At the DFT-r2SCAN level, Ca$_{5}$Lu$_{4}$O$_{11}$ (space group #12) shows a volume of 13.6 Å^3/atom.
According to DFT-r2SCAN, double perovskite Ca$_{2}$ScOsO$_{6}$ has a volume of 11.9 Å^3/atom.
At the DFT-r2SCAN level, CsCuF$_{4}$ (space group #140) (nonmagnetic calculation) shows a volume of 19.7 Å^3/atom.
As measured, Rb2PdBr6 (Fm-3m) has a volume of 27.94 Å³/atom (diffraction). At the r2SCAN+rVV10 level, vacancy-ordered double perovskite rubidium hexabromopalladate shows a volume of 30.4 Å^3/atom.
According to DFT-PBE, Cr$_{2}$SbO$_{6}$ (space group #136) has a volume of 10.6 Å^3/atom.
At the DFT-PBE level, SrPdBi (space group #62) shows a volume of 27.1 Å^3/atom.
According to r2SCAN+rVV10, Na$_{3}$LuBr$_{6}$ (space group #14) has a volume of 28.0 Å^3/atom.
According to DFT-r2SCAN, TmLuS$_{3}$ (space group #146) has a volume of 24.9 Å^3/atom.
At the DFT-r2SCAN level, HfVGe (space group P4/nmm) shows a volume of 16.4 Å^3/atom.
Experimentally, KN3 (I4/mcm) has a volume of 16.62 Å³/atom (diffraction). At the DFT-r2SCAN level, potassium azide (KN$_{3}$) (space group #10) shows a volume of 17.0 Å^3/atom.
According to r2SCAN+rVV10, barium zirconium sulfide (BaZrS$_{3}$) (space group #221) has a volume of 25.2 Å^3/atom.
At the r2SCAN+rVV10 level, InCrBr$_{3}$ (space group #14) shows a volume of 28.1 Å^3/atom.
According to DFT-PBE, LiMg2MnO4 (space group Cmce) has a volume of 9.4 Å^3/atom.
According to r2SCANh, Tl$_{2}$PbGeSe$_{4}$ (space group #121) has a volume of 29.4 Å^3/atom.
According to DFT-r2SCAN, BaRhAsH (space group #129) has a volume of 20.6 Å^3/atom.
At the DFT-r2SCAN level, Zr$_{5}$TiAl$_{2}$ (space group #139) shows a volume of 20.3 Å^3/atom.
At the DFT-r2SCAN level, K2MgCoF6 (space group Fm-3m) shows a volume of 13.0 Å^3/atom.
At the DFT-r2SCAN level, Rb$_{2}$NaMoCl$_{6}$ (space group #187) shows a volume of 28.2 Å^3/atom.
According to DFT-r2SCAN, NaGaPb$_{2}$ (space group #10) has a volume of 26.6 Å^3/atom.
According to r2SCAN+rVV10, SnWO$_{3}$ (space group #2) has a volume of 15.3 Å^3/atom.
According to DFT-HSE06, Sr2CrRuO6 (space group R-3, no. 148) has a volume of 11.7 Å^3/atom.
Experiment gives BaZn2As2 (Pnma) a volume of 23.19 Å³/atom (diffraction). According to HSEsol, beta-BaZn$_{2}$As$_{2}$ has a volume of 22.4 Å^3/atom.
According to r2SCAN+rVV10, P$_{2}$BrCl$_{7}$ (space group #8) has a volume of 29.4 Å^3/atom.
At the DFT-r2SCAN level, KCuMn$_{3}$S$_{4}$ (space group #67) shows a volume of 23.5 Å^3/atom.